First-principles data

| formula | space group | system | functional | remark | result | measured |
|---|---|---|---|---|---|---|
| HfN | P6_3/mmc, hexagonal | - | r2SCAN+SOC | - | theoretical band gap Eg 0.00 eV | HfN (Fm-3m): band gap = 0 eV (a metal, no gap) |
| HfSn2Te6 | P-3m1, trigonal | +1% (0001) biaxial strain | HSE06+D3(BJ) | - | atomic volume 29.8 A^3/atom | - |
| ScTe | P6_3/mmc, hexagonal | +0.8% (0001) biaxial strain | DFT-HSE06 | - | atomic volume 25.1 A^3/atom | unstrained ScTe (P63/mmc): volume = 24.71 Å³/atom (293 K, diffraction) |
| zincblende BeO | - | - | DFT-r2SCAN | - | static k value 6.9 | BeO (P63mc): static permittivity = 6.6 (at 10 GHz) |
| In4AsPBi2 | I-4, tetragonal | - | N12 | - | atomic volume 32.1 A^3/atom | - |
| TiCoSi | Pnma, orthorhombic | - | PET-OMAD-S (machine-learned potential) | - | atomic volume 12.6 A^3/atom | - |
| L12 AlCu3 | - | - | DFT-r2SCAN | - | calculated density 7.476 g cm⁻³; average nearest-neighbor distance 2.576 Å; lattice parameter a 3.643 Å; mean bond length between the Al site and its 12 nearest neighbours 2.576 Å | - |
| AlB4N5 | I-4m2 | - | TM | - | atomic volume 6.7 A^3/atom | - |
| Gd3ScN | Pm-3m | - | optB86b-vdW+U | - | density of states within about 0.2 eV of the Fermi energy 0.993 states/eV per atom; spin polarization near the Fermi level -10.44 %; maximum atom-resolved spin moment 7.018 Bohr magnetons | - |
| chalcopyrite ZnSnP2 | I-42d, tetragonal | +2.4% (100) biaxial strain | DFT-r2SCAN | - | lowest ω_opt(Γ) (< 0 if imaginary) 87.04 cm^-1; direction-averaged lattice contribution to the thermal conductivity at 300 K 30.33 W/m·K; phonon thermal conductivity κph in the plane normal to c at 300 K 29.80 W/m·K; c-axis κ_lat at 300 K 31.40 W/m·K; isotropic average of the lattice thermal conductivity tensor at 300 K in the absence of isotopic disorder 34.10 W/m·K | unstrained ZnSnP2 (I-42d): thermal conductivity = 4.2 W/(m K) (polycrystal, 300 K, flash thermal diffusivity) |
| GaY2ScN4 | Cm, monoclinic | - | DFT-r2SCAN | - | me* 0.35 m₀ | - |
| HfMo2SiC4 | P3m1 | - | DFT-PBEsol | - | K0 204 GPa | - |
| V6C3N2 | C2/m, monoclinic | - | DFT-r2SCAN | - | mean bond length between the V site and its 5 nearest neighbours 2.037 Å | - |
| Mo2Ru2CN | Pm, monoclinic | - | vdW-DF-cx | doubtful: it includes the strain energy of another functional's geometry | heat of formation 0.01 eV atom⁻¹ | - |
| Pb5SnS4Se2 | P-3m1, trigonal | - | DFT-r2SCAN | - | lowest ω_opt(Γ) (< 0 if imaginary) -49.40 cm^-1 | - |
| GaAl4N2P3 | I-4m2, tetragonal | +1.6% (001) biaxial strain | DFT-PBEsol | - | theoretical band gap Eg 0.00 eV | - |